Computed values

Ca2BrF2 (R-3m) by optB86b-vdW -> volume 21.3 Å³ per atom
Ti2NCl2 (R-3m, No. 166) by rev-vdW-DF2 -> volume 15.2 Å³ per atom
Ti3O (P-31c, No. 163) by r2SCAN+rVV10 -> volume 13.4 Å³ per atom; vs measured: volume = 13.72 Å³/atom (diffraction)
LiRhH (P4/mmm) by vdW-DF-cx -> volume 9.7 Å³ per atom
CaYHg2 (Fm-3m) by DFT (PBEsol) -> volume 24.9 Å³ per atom
HgAgSI (Pna21, No. 33) by r2SCAN+rVV10 -> volume 29.0 Å³ per atom; vs measured: HgAgSI (Pmma): volume = 29.06 Å³/atom (diffraction)
Rb3SnSbH2 (R3m) by r2SCAN+rVV10 -> volume 31.8 Å³ per atom
Ni2Ba2S (P63/mmc, No. 194) by r2SCAN meta-GGA -> volume 25.9 Å³ per atom